DFT results

scheelite LuVO$_{4}$, point defect Sb$_{\mathrm{V}}$, 1 out of 4
functional: HSE
computed widest DOS gap near the Fermi level E$_{F}$: 4.499 eV
computed ε(lowest unoccupied) − ε(highest occupied): 4.499 eV
measured: undoped LuVO4 (I41/amd): band gap = 3.8 eV (single crystal)

Zn$_{2}$SnSiP$_{4}$ (space group I$\bar{4}$, tetragonal), point defect In$_{\mathrm{Si}}$, 1 out of 5
functional: LDA
computed widest DOS gap near the Fermi level E$_{F}$: 1.190 eV
computed ε(lowest unoccupied) − ε(highest occupied): 0.000 eV

CuBa2TeO6 (space group C2/m, No. 12)
functional: r2SCAN+D3(BJ)-ATM
computed widest DOS gap near the Fermi level E$_{F}$: 0.755 eV
computed ε(lowest unoccupied) − ε(highest occupied): 0.736 eV

MoOCl$_{4}$ (space group I4, tetragonal), point defect P$_{\mathrm{O}}$, 1 out of 4
functional: DD-r2SCANH
remark: doubtful: the run may have ended in a false, metastable or unconverged electronic or spin state
computed widest DOS gap near the Fermi level E$_{F}$: 0.877 eV

RbNaCuAs (space group P2$_{1}$/m, monoclinic)
functional: r²SCAN
computed widest DOS gap near the Fermi level E$_{F}$: 1.056 eV
computed ε(lowest unoccupied) − ε(highest occupied): 1.056 eV

LiF (space group I4/mmm), O substituting for F, under -1.6% of biaxial strain in the (001) plane, 25% O
functional: GGA-PBEsol
computed widest DOS gap near the Fermi level E$_{F}$: 7.588 eV
computed ε(lowest unoccupied) − ε(highest occupied): 0.000 eV
measured: undoped LiF (Fm-3m): band gap = 14.2 eV (single crystal, direct)

In$_{2}$Ga$_{4}$P$_{3}$As$_{3}$ (space group P1, triclinic)
functional: r2SCANh
computed widest DOS gap near the Fermi level E$_{F}$: 1.132 eV
computed ε(lowest unoccupied) − ε(highest occupied): 1.132 eV

ilmenite-type CaSnO$_{3}$
functional: mBJ
computed widest DOS gap near the Fermi level E$_{F}$: 5.070 eV
computed ε(lowest unoccupied) − ε(highest occupied): 5.070 eV
measured: band gap = 4.4 eV (powder, optical absorption)

GaAlSb$_{2}$ (space group C222, orthorhombic)
functional: revTPSS
computed widest DOS gap near the Fermi level E$_{F}$: 0.734 eV
computed ε(lowest unoccupied) − ε(highest occupied): 0.734 eV

Ge$_{3}$Si (space group R3m, rhombohedral)
functional: r2SCANh
computed widest DOS gap near the Fermi level E$_{F}$: 1.240 eV
computed ε(lowest unoccupied) − ε(highest occupied): 1.240 eV

CdIn2GeAs4 (space group I-42m)
functional: revPBE0
computed widest DOS gap near the Fermi level E$_{F}$: 0.961 eV
computed ε(lowest unoccupied) − ε(highest occupied): 0.961 eV

Rb4HCl3 (space group Cmmm)
functional: HSEsol
computed widest DOS gap near the Fermi level E$_{F}$: 4.553 eV
computed ε(lowest unoccupied) − ε(highest occupied): 4.553 eV

KRhTe$_{2}$ (space group P$\bar{3}$m1, trigonal)
functional: HSE
computed widest DOS gap near the Fermi level E$_{F}$: 0.956 eV
computed ε(lowest unoccupied) − ε(highest occupied): 0.956 eV

YInSe$_{2}$ (space group R$\bar{3}$m, rhombohedral), point defect Sn$_{\mathrm{Y}}$, 1 out of 7
functional: revTPSS
computed widest DOS gap near the Fermi level E$_{F}$: 0.619 eV
computed ε(lowest unoccupied) − ε(highest occupied): 0.000 eV

Sn$_{5}$S$_{6}$Se$_{4}$ (space group P3m1, trigonal), point defect V$_{\mathrm{S}}^{×}$ (site 5 of 6), supercell of 45 atoms
functional: r2SCAN+D3(BJ)
computed widest DOS gap near the Fermi level E$_{F}$: 0.904 eV
computed ε(lowest unoccupied) − ε(highest occupied): 0.904 eV
measured: undoped SnS1.2Se0.8 (alloy, P-3m1): band gap = 1.71 eV (300 K, piezoreflectance)

GaAl2BN4 (space group I-4)
functional: HSE
computed widest DOS gap near the Fermi level E$_{F}$: 4.322 eV
computed ε(lowest unoccupied) − ε(highest occupied): 4.322 eV